BaPbO<sub>2</sub> [R-3m, no. 166] by MACE-MPA-0 (machine-learned potential) → formation energy -1.56 eV/atom
cubic perovskite neodymium aluminum oxide by DFT-PBE → formation energy -3.19 eV/atom [observed: NdAlO3 (perovskite, R-3c): formation enthalpy = -1794.1 kJ/mol (298 K)]
Li16Ta2N8O [R-3] by SevenNet-0 (machine-learned potential) → formation energy -0.95 eV/atom
Ga<sub>4</sub>AlP<sub>2</sub>Bi<sub>3</sub> [R3m, no. 160] by PET-OMat-S (machine-learned potential) → formation energy -0.03 eV/atom
Sn4SSeTe2 [Pm] by DFT (LDA) (remark: doubtful: it includes the strain energy of another functional's geometry) → formation energy -0.32 eV/atom
CsRbSn<sub>2</sub>I<sub>6</sub> [P4/mmm, no. 123] by DFT-PBEsol → formation energy -1.09 eV/atom
CuAl2-type dichromium boride by DFT-PBEsol → formation energy -0.42 eV/atom
Sm<sub>11</sub>Ni<sub>4</sub>In<sub>9</sub> [Cmmm, no. 65] by DFT-PBE → formation energy -0.51 eV/atom
Hf<sub>2</sub>Ru<sub>2</sub>VN<sub>5</sub> [I4/mmm, no. 139] by PET-OMat-S (machine-learned potential) → formation energy -0.73 eV/atom
ZnY<sub>2</sub>SnS<sub>6</sub> [P-6m2, no. 187] by PET-OMat-S (machine-learned potential) → formation energy -1.12 eV/atom
LaLuAl2O6 [P-3m1] by DFT-PBEsol → formation energy -3.18 eV/atom
Na<sub>2</sub>PtVO<sub>4</sub> [C2/m, no. 12] by DFT-PBE → formation energy -1.45 eV/atom
IrNiRuSi6 [Imm2] by DFT-PBEsol → formation energy -0.47 eV/atom
GeBi<sub>2</sub>Sb<sub>2</sub>Te<sub>7</sub> [P3m1, no. 156] by PET-OMat-S (machine-learned potential) (remark: doubtful: it includes the strain energy of another functional's geometry) → formation energy -0.16 eV/atom
copper iron diselenide [R-3m, no. 166], relaxed from R-3m by DFT-PBEsol → formation energy -0.06 eV/atom
Sn<sub>3</sub>Se<sub>2</sub>S<sub>4</sub> [P-1, no. 2] by PBE+D3(BJ) → formation energy -0.47 eV/atom
NbPt3SSe7 [Pm] by DFT-PBE (remark: doubtful: it includes the strain energy of another functional's geometry) → formation energy -0.42 eV/atom
Pd<sub>3</sub>ZnO<sub>4</sub> [Pm-3n, no. 223] by DFT (r2SCAN) → formation energy -0.69 eV/atom
Ti<sub>3</sub>Mo<sub>3</sub>Co<sub>7</sub> [R3m, no. 160] by DFT-PBEsol (remark: doubtful: it includes the strain energy of another functional's geometry) → formation energy -0.26 eV/atom
AlIn3N4 [Imm2] by PBE+D3(BJ) → formation energy 0.09 eV/atom
Ga<sub>2</sub>Al<sub>2</sub>N<sub>3</sub>P [Pm, no. 6] by DFT (LDA) → formation energy -0.86 eV/atom
ZrTi<sub>2</sub>NbO<sub>8</sub> [P-1, no. 2] by SevenNet-0 (machine-learned potential) → formation energy -2.97 eV/atom
Li<sub>4</sub>AgCuBi<sub>2</sub> [R3m, no. 160] by DFT (LDA) (remark: doubtful: it includes the strain energy of another functional's geometry) → formation energy -0.32 eV/atom
TaNbSe<sub>5</sub> [Pmn2<sub>1</sub>, no. 31] by DFT-PBE → formation energy -0.48 eV/atom
InAlHf<sub>2</sub>O<sub>6</sub> [P4/mmm, no. 123] by DFT (LDA) (remark: doubtful: it includes the strain energy of another functional's geometry) → formation energy -2.61 eV/atom
berlinite (aluminum orthophosphate) by DFT-PBEsol → formation energy -2.73 eV/atom [observed: formation enthalpy = -1734 kJ/mol, or -2.995 eV/atom (298.15 K, HF solution calorimetry of Juza et al.)]
Ti<sub>3</sub>Mo<sub>3</sub>Si<sub>4</sub> [Amm2, no. 38] by PET-MAD-S 1.6 (machine-learned potential) → formation energy -0.65 eV/atom
PbRu<sub>2</sub>HfO<sub>6</sub> [P4/mmm, no. 123] by DFT (r2SCAN) (remark: doubtful: it includes the strain energy of another functional's geometry) → formation energy -1.33 eV/atom
ZrTi<sub>4</sub>V<sub>2</sub>N<sub>7</sub> [R3m, no. 160] by DFT (r2SCAN) (remark: doubtful: it includes the strain energy of another functional's geometry) → formation energy -1.68 eV/atom
CoVSi<sub>2</sub> [Pmmm, no. 47] by DFT-PBEsol → formation energy -0.44 eV/atom
HfMoN<sub>2</sub> [P-6m2, no. 187] by PET-OMat-S (machine-learned potential) → formation energy -0.89 eV/atom
ZrTiMoC [P-6m2, no. 187] by DFT-PBEsol → formation energy -0.26 eV/atom